- Hg4Zn3Te7 (space group R3m), R3m order with 14% unlike pairs: Stillinger-Weber (force field) cell volume per atom 31 Å^3/atom
- fluorite-type AuIn2, under uniaxial strain of -0.75% in the [111] direction: PET-MAD-S 1.6 (machine-learned potential) cell volume per atom 24 Å^3/atom [experiment: unstrained AuIn2 (Fm-3m): volume = 22.91 Å³/atom (diffraction)]
- triclinic C22H12S4 (space group P-1): HSE06+D3(BJ) (remark: doubtful: the cell isn't fully relaxed) cell volume per atom 11 Å^3/atom [experiment: volume = 10.92 Å³/atom (93 K, diffraction)]
- Ca2Al3GaSe8 (space group Pm): hybrid DFT (HSE06) cell volume per atom 25 Å^3/atom
- trigonal Ni2Pd2In5Bi (space group P3m1): SevenNet-l3i5 (machine-learned potential) cell volume per atom 20 Å^3/atom
- tetragonal MgSc2TiO (space group P4/mmm): DFT (PBEsol) cell volume per atom 16 Å^3/atom
- orthorhombic Ba3SnO4 (space group Amm2): DFT (PBEsol) cell volume per atom 20 Å^3/atom
- cubic LiFe3C (space group Pm-3m): SevenNet-l3i5 (machine-learned potential) cell volume per atom 11 Å^3/atom
- MoRh2Co (space group Cmcm): DFT (PBEsol) cell volume per atom 13 Å^3/atom
- hexagonal Ti2Te (space group P63/mmc): BLYP cell volume per atom 22 Å^3/atom
- tetragonal LuNbO4 (space group I41/amd): SevenNet-l3i5+D3(BJ) (machine-learned potential) cell volume per atom 14 Å^3/atom
- Y2RePt3Si4 (space group P-4m2): PET-MAD-S 1.6 (machine-learned potential) cell volume per atom 17 Å^3/atom
- Rb4HfO4 (space group I-42m): hybrid DFT (HSE06) cell volume per atom 30 Å^3/atom
- tetragonal BaInAlO4 (space group I4mm): hybrid DFT (HSE06) cell volume per atom 13 Å^3/atom
- trigonal TiMoTaO6 (space group P-31c): SevenNet-0 (machine-learned potential) cell volume per atom 12 Å^3/atom
- tetragonal ordered Cs0.5K0.5CaAs (space group P4mm): DFT (PBEsol) cell volume per atom 34 Å^3/atom
- Ge2Se5 (space group C2/m): hybrid DFT (HSE06) cell volume per atom 27 Å^3/atom
- orthorhombic SrCu2SiTe4 (space group I222): WC cell volume per atom 28 Å^3/atom
- Pt2CuAl (space group P2/m), -2% uniaxial strain along [001]: DFT (PBEsol) cell volume per atom 14 Å^3/atom
- triclinic Ge2BiSbTe5 (space group P1): PET-MAD-S 1.6 (machine-learned potential) cell volume per atom 33 Å^3/atom
- rhombohedral Y4SeO2 (space group R-3m): DFT (r2SCAN) cell volume per atom 20 Å^3/atom
- orthorhombic MnFe2 (space group Fmmm), (001) plane strained biaxially by +1.6%: DFT (PBEsol) cell volume per atom 11 Å^3/atom
- trigonal Pt2NiCuAl6 (space group P3m1): optPBE-vdW cell volume per atom 16 Å^3/atom
- Y5Ti3N8 (space group I4/mmm), C2/m order with 58% unlike pairs: DFT (r2SCAN) cell volume per atom 13 Å^3/atom